Computed values

Calculations on Cl(O) (site 3 of 6) in rhombohedral Zn3InAlO6 (No. 160) (16.7% Cl) with PBEsol yield a computed widest gap in the density of states around EF of 0.384 eV and a computed electronic gap between occupied and empty levels of 0.000 eV.
With PBE, we obtain for hexagonal Mn3Ir (0001) (No. 194) (4.0 Å film) (remark: doubtful) a D(E) averaged from about 0.2 eV below to about 0.2 eV above EF of 1.156 states/eV per atom.
Calculations on orthorhombic ordered In0.5Ga0.5N (No. 31) with PET-MAD-S 1.6 (machine-learned potential) yield a mean atomic volume of 13.3 A^3/atom.
With PBE, we obtain for P(As) (site 2 of 5) in monoclinic ordered In0.6Al0.4As (No. 8) (1 in 15) a computed widest gap in the density of states around EF of 0.525 eV and a computed electronic gap between occupied and empty levels of 0.525 eV.
With r2SCAN, we obtain for beta-NaBH4 (001) (No. 137) (14.5 Å film) (remark: doubtful: it includes the strain energy of another functional's geometry) a γ_surf of 0.19 J/m².
Calculations on ZrTa2Si6 (C222) with PBE yield a cell length a of 4.884 Å, a lattice parameter b of 8.396 Å, a lattice parameter c of 6.698 Å, a crystallographic density Dx of 7.516 g/cm3, a mean nearest-neighbour distance of 2.606 Å and a shortest interatomic distance d_min of 2.571 Å.
Calculations on the (010) surface of TiVSi4 (Amm2) (8.7 Å film) with PBE yield a D(E) averaged from about 0.2 eV below to about 0.2 eV above EF of 0.590 states/eV per atom.
When TiSe (P63/mmc) is measured, a = 3.572, c = 6.205 Å (NiAs type). With PBEsol, we obtain for hexagonal TiSe (No. 194) a cell length a of 3.357 Å, a lattice parameter c of 6.754 Å, a crystallographic density Dx of 6.391 g/cm3, a mean nearest-neighbour distance of 2.571 Å and a shortest interatomic distance d_min of 2.571 Å.
Calculations on Li(Ge) in a sheet of GeTiO3 (1 in 6) with PBEsol yield a substitution energy E_sub of -0.90 eV.
Calculations on monoclinic NiCu2 (No. 12) with PBE yield a shortest interatomic distance d_min of 2.483 Å.
Experimentally, PtSn4 (orthorhombic PtSn4, Ccce) has a work function of 4.7 eV (film, (010) face, photoemission secondary electron cut-off). With PBEsol, we obtain for the (001) surface of PtSn4 (Ccce) (6.4 Å film) a work function φ of 4.27 eV.
Calculations on Fe(Co) in trigonal CoSe (No. 164) (1 in 18) with LDA (remark: doubtful) yield a D(E) averaged from about 0.4 eV below to about 0.4 eV above EF of 0.954 states/eV per atom.